Computed values

HSE06@PBE run on CdHgS2 (space group Pmn21), (110) surface, 14.6 Å film finished: computed E_g (direct) = 1.695 eV
HSE06 run on cubic tin disulfide (SnS₂) (space group Fd3̄m), (001) surface plane, 10.3 Å film finished: computed E_g (direct) = 1.760 eV [measured: bulk SnS2 (P-3m1): smallest direct gap 2.88 eV (optical measurement)]
HSE06@PBE run on 1T-SnSe2 (space group P-3m1), sheet, 2 layers finished: computed E_g (direct) = 1.546 eV [measured: bulk SnSe2 (P-3m1): smallest direct gap 1.62 eV (optical measurement)]
optB88-vdW run on zinc-blende Si₀.₅Ge₀.₅ (110) surface, 3.9 Å film, hydrogen-capped finished: computed E_g (direct) = 2.325 eV
LDA run on trigonal bismuth telluroiodide (BiTeI) (space group P3m1) finished: computed E_g (direct) = 1.013 eV [measured: BiTeI (P-3m1): band gap 0.38 eV]
PBEsol run on monoclinic ordered Hf₀.₅Ti₀.₅S₂ (space group Pc) finished: computed E_g (direct) = 0.610 eV
PBE run on rhombohedral ordered Ge₀.₇₅Si₀.₂₅ (space group R3m) finished: computed E_g (direct) = 0.218 eV
PBE0@PBE run on monoclinic ordered In₀.₅Ga₀.₅Se (space group Cm), two-dimensional (2D) nanosheet, 1 layer finished: computed E_g (direct) = 3.194 eV
HSE06@PBE run on As2Se3 (space group P21/c), sheet, 2 layers finished: computed E_g (direct) = 1.994 eV [measured: bulk As2Se3 (phase not stated): smallest direct gap 2.0 eV (single crystal, 300 K, optical absorption)]
HSE06 run on ScGaN2 (space group P3m1), (11-20) surface, 6.7 Å film finished: computed E_g (direct) = 3.054 eV
HSE06@PBE run on orthorhombic ordered W₀.₅Mo₀.₅O₃ (space group Pmc2₁), two-dimensional (2D) nanosheet, 2 layers finished: computed E_g (direct) = 3.197 eV
PBEsol run on cubic lanthanum oxyfluoride (110) surface (space group F4̄3m), 10.2 Å film finished: computed E_g (direct) = 3.896 eV
HSE06@PBE run on rhombohedral AlInO₃ (112̄0) surface (space group R3c), 7.7 Å film finished: computed E_g (direct) = 3.308 eV
PBE0@PBE run on CdZnCl4 (space group P2/m), sheet, 3 layers finished: computed E_g (direct) = 5.955 eV
RPBE+D3 run on trigonal ordered Mg₀.₅Cd₀.₅S₀.₅Se₀.₅ (112̄0) surface (space group P3m1), 6.2 Å film finished: computed E_g (direct) = 2.413 eV
PBE run on rhombohedral MgGaScO₄ (112̄0) surface (space group R3m), 5.0 Å film finished: computed E_g (direct) = 2.994 eV
HSE06@PBE run on rhombohedral GaLiAsI (112̄0) surface (space group R3m), 10.4 Å film finished: computed E_g (direct) = 1.701 eV
r2SCAN+D3(BJ) run on rhombohedral BiSbTe₃ (space group R3m), two-dimensional (2D) nanosheet, 1 layer finished: computed E_g (direct) = 1.188 eV
PBEsol run on cubic dibarium silicide (Ba₂Si) (space group Fm3̄m), (111) surface plane, 9.3 Å film finished: computed E_g (direct) = 0.412 eV
HSEsol run on hexagonal Pb₂RbAsBr₂ (112̄0) surface (space group P6̄m2), 4.3 Å film finished: computed E_g (direct) = 2.034 eV
HSE03 run on cubic cuprous oxide (Cu₂O) (space group Pn3̄m), (111) surface plane, 5.0 Å film finished: computed E_g (direct) = 1.764 eV [measured: bulk Cu2O (Pn-3m): band gap 2.0 eV (0 K)]
PBEsol run on rhombohedral Al₂NP (112̄0) surface (space group R3m), 3.4 Å film finished: computed E_g (direct) = 2.804 eV
HSE06@PBE run on Zn3SO2 (space group Cmc21), (110) surface, 5.1 Å film finished: computed E_g (direct) = 3.574 eV
vdW-DF run on monoclinic magnesium metasilicate (MgSiO₃) (space group C2/m) finished: computed E_g (direct) = 5.089 eV [measured: MgSiO3 (enstatite, Pbca): band gap 8.8 eV (300 K, normal-incidence specular reflectance)]